According to DFT (LDA), B1 YSe has a volume per atom of 22.5 A^3/atom. Measurements on it find a volume of 23.76 Å³/atom (diffraction).
According to DFT-PBEsol, ZrMo₂ Laves phase (biaxial ε∥ = -2.4%, (001) plane) has a calculated band gap Eg of 0.00 eV. Experiment gives unstrained ZrMo2 (Laves, Fd-3m) a band gap of 0 eV (a metal, no gap).
At the DFT-PBEsol level, cubic PbF₂ (external pressure of 20 GPa) shows a volume per atom of 14.3 A^3/atom. As measured, PbF2 (Fm-3m) at ambient pressure has a volume of 17.38 Å³/atom (diffraction).
At the DFT-PBE level, LiCu₂P₂ (I4/mmm) shows a density of electronic states g(E) within roughly 0.2 eV on either side of the Fermi level of 0.203 states/eV per atom.
At the DFT-PBEsol level, wurtzite SiC (biaxial ε∥ = +0.8%, (0001) plane) shows a calculated band gap Eg of 2.21 eV. Experiment gives unstrained SiC (2H, P63mc) a band gap of 3.2 eV.
According to PET-OMAD-S (machine-learned potential), MoZr2C2N (P3m1) has a lowest ω_opt(Γ) (< 0 if imaginary) of 127.5 cm^-1.
At the DFT-PBEsol level, Sr₃Ag (Pm-3m) shows a B0 of 17 GPa.
At the DFT-PBE level, BeZnS₂ (P-4m2) shows a ΘD (elastic) of 471.6 K.